DFT results

- cuprostibite (Cu2Sb): SevenNet-l3i5 (machine-learned potential) E_form 0.0 eV atom⁻¹; vs expt.: formation enthalpy -12 kJ/mol (thermochemical compilation)
- PtRh2Zr2Y in I4/mmm, no. 139: HSE06 hybrid DFT E_form -1.1 eV atom⁻¹
- Y3CdN in Pm-3m, no. 221: PET-MAD-S 1.6 (machine-learned potential) E_form -1.0 eV atom⁻¹
- Au3Ta in P-6m2, no. 187: optB88-vdW (remark: doubtful: it includes the strain energy of another functional's geometry) E_form 0.0 eV atom⁻¹
- NiTiGe in P-62m, no. 189: r2SCAN+rVV10 E_form -0.7 eV atom⁻¹
- V2Ti2CN in Imm2, no. 44: DFT-LDA E_form -1.0 eV atom⁻¹
- L10 MnRh in P4/mmm: GGA-PBEsol E_form -0.1 eV atom⁻¹
- Ga6N2P2BiSb in P1, no. 1: HSE06 hybrid DFT E_form -0.1 eV atom⁻¹
- Mo2CuYO8 in P-1, no. 2: GGA-PBEsol E_form -2.2 eV atom⁻¹
- TiKCsF6 in P312, no. 149: GGA-PBEsol E_form -3.3 eV atom⁻¹
- TiZrN2O in C2/m, no. 12: HSE06 hybrid DFT E_form -2.2 eV atom⁻¹
- AgCuAl2 in Pmmm: DFT-LDA E_form -0.1 eV atom⁻¹
- GaCuHf in P-6m2, no. 187: HSE06 hybrid DFT E_form -0.4 eV atom⁻¹
- AuIr3Sr2 in R-3m, no. 166: r2SCAN meta-GGA E_form -0.4 eV atom⁻¹
- VCu2LiS3Se in Cm, no. 8: GGA-PBEsol E_form -0.8 eV atom⁻¹
- GaLiRb2F6 in Fm-3m, no. 225: DFT-LDA (remark: doubtful: it includes the strain energy of another functional's geometry) E_form -3.1 eV atom⁻¹